Computed values

MS1 run on Ca4 S1 Te4 Zn1 (space group Immm) (remark: doubtful: it includes the strain energy of another functional's geometry) finished: E_f = -1.44 eV per atom
CHGNet 0.3.0 (machine-learned potential) run on Ba3 O6 Os1 Sb2 (space group P-3m1) finished: lowest ω_opt(Γ) (< 0 if imaginary) = -67.92 cm-1
r2SCAN meta-GGA run on Pu1 Rh3 (space group Pm-3m) (remark: doubtful) finished: E_f = 0.03 eV per atom [experiment: formation enthalpy -198 kJ/mol (298 K, Knudsen effusion mass spectrometry)]
BEEF-vdW run on Ba3 Ge2 O8 Sr1 (space group Amm2) finished: volume = 15.0 Å^3/atom
MACE-MPA-0 (machine-learned potential) run on Ta6W5Co (space group Immm) finished: volume = 16.7 Å^3/atom
SevenNet-0 (machine-learned potential) run on Ba2 O9 Sr1 Ti3 (space group Cm) finished: E_f = -3.15 eV per atom
DFT (PBEsol) run on IrAgCu2Al4 (space group P3m1) finished: E_f = -0.36 eV per atom
HSE06 hybrid DFT run on vacancy-ordered double perovskite Rb2SeBr6 finished: calculated bandgap = 2.67 eV
r2SCAN meta-GGA run on B1 Ba1 F5 (space group Pmn21) finished: strong-absorption onset (α = 10 μm⁻¹) = 9.421 eV, spectral reflectance at 589 nm = 3.639 %, index of refraction n for 589 nm light = 1.472, optical constant k at λ = 589 nm = 0.000, index of refraction n for 193 nm light = 1.559, optical constant k at λ = 193 nm = 0.000
HSE06+D3(BJ) run on C4 Se6 (space group P21/c) (remark: doubtful) finished: m_e* = 1.39 m_0
rVV10 run on P4 S9 (space group P21/c), uniaxial [100] strain of -2% finished: calculated direct gap E_g,dir = 2.223 eV
DFT (PBEsol) run on scrutinyite-type SnO2 finished: volume = 12.0 Å^3/atom [experiment: SnO2 (P42/mnm): volume 11.97 Å³/atom (diffraction)]
SCAN0 run on Ga1 S1 Se1 Tl1 (space group P63mc), uniaxial [11-20] strain of +1.2% finished: calculated bandgap = 1.67 eV
DFT (PBEsol) run on Mg2Zn2CdSe4Te (space group Cm), R3m order with 40% unlike pairs finished: total energy with respect to the Cm configuration with 47% unlike-atom pairs = 5.575 meV per atom
r2SCAN meta-GGA run on Al1 Cu1 Sc1 Sn1 (space group Pmmm) finished: density ρ = 5.940 g/cm3, mean nearest-neighbor separation = 2.915 Å, lattice parameter along the a axis = 4.104 Å, b = 4.140 Å, c = 4.183 Å, mean distance d_avg of the 12 nearest atoms from the Cu site = 2.929 Å
PBEsol+DMFT run on B2 VRu (space group Pm-3m), at 4 GPa finished: largest persistent d-electron local moment in the paramagnet = 0.423 μ_B, maximum instantaneous local moment of a d shell = 1.878 μ_B, effective mass enhancement = 1.360
r2SCAN meta-GGA run on VGa2 (space group Fddd) finished: DOS within ~0.4 eV of E_F = 0.664 states/eV per atom
HSE06 hybrid DFT run on Cu4 Fr3 Rb1 (space group Pmmm), fixed Fr3RbAu4 cell finished: calculated bandgap = 0.00 eV
HSE06 hybrid DFT run on Ag5 Mg1 (space group P-62m) finished: calculated bandgap = 0.00 eV
r2SCAN meta-GGA run on Fe3 Sn2 (space group R-3m), +3% strain along the [0001] axis, no transverse cell relaxation finished: DOS within ~0.2 eV of E_F = 0.538 states/eV per atom, spin polarisation of the electronic states near the Fermi level = -23.09 %, largest single-site spin moment (m_max) = 2.530 μ_B [experiment: unstrained Fe3 Sn2 (R-3m): ordered moment 2.1 μB (single crystal, for Fe, 5 K, saturation magnetization per Fe)]
MACE-MPA-0 (machine-learned potential) run on Ba2 O6 Sn1 Ti1 (space group P4/mmm) finished: volume = 13.8 Å^3/atom
r2SCAN meta-GGA run on Lu3 O1 (space group P63/mcm), +0.8% (10-10) biaxial strain finished: volume = 21.7 Å^3/atom
PET-OMat-S (machine-learned potential) run on Co4 Fe2 Pd3 (space group C2/m) finished: G_Hill = 57.38 GPa, aggregate Young's modulus Y (VRH) = 152.3 GPa, polycrystalline Poisson's ratio ν (Hill average) = 0.327, polycrystalline longitudinal sound velocity = 4.809 km s⁻¹, transverse wave speed c_T in a polycrystalline solid = 2.438 km s⁻¹, Debye temperature Θ_D from the average sound velocity = 348.4 K
DFT (PBEsol) run on Heusler MnRu2Sb finished: net spin moment = 1.01 μB per atom
r2SCAN meta-GGA run on SrIrRhO6 (space group P-31m) finished: net spin moment = 0.15 μB per atom
BLYP run on LaRu2Ga (space group Cmcm), on the lattice of LaRu2Si finished: calculated bandgap = 0.00 eV
DFT-LDA run on Pt5 Rh3 (space group I-4m2) finished: DOS within ~0.2 eV of E_F = 1.840 states/eV per atom
r2SCAN meta-GGA run on Rh1 Si2 Zn1 (space group P4/nmm), uniaxial [010] strain of +3% finished: volume = 14.6 Å^3/atom
SevenNet-0+D3(BJ) (machine-learned potential) run on Hf1 Se10 Sn4 (space group P-3m1) (remark: doubtful: it relaxed to a cell whose proportions differ from the given one's by over 8%) finished: C44 = 8.31 GPa, polycrystalline Poisson's ratio ν (Hill average) = 0.320
DFT (PBEsol) run on N8 Si3 Sn3 (space group C2) finished: m_e* = 0.25 m_0
OFR2 run on ZrSi2 (space group Cmcm) finished: volume = 16.6 Å^3/atom [experiment: volume 16.79 Å³/atom (diffraction)]
MACE-MPA-0 (machine-learned potential) run on Cd1 O4 Sc2 (space group P-42m) finished: C44 = 29.85 GPa, polycrystalline Poisson's ratio ν (Hill average) = 0.346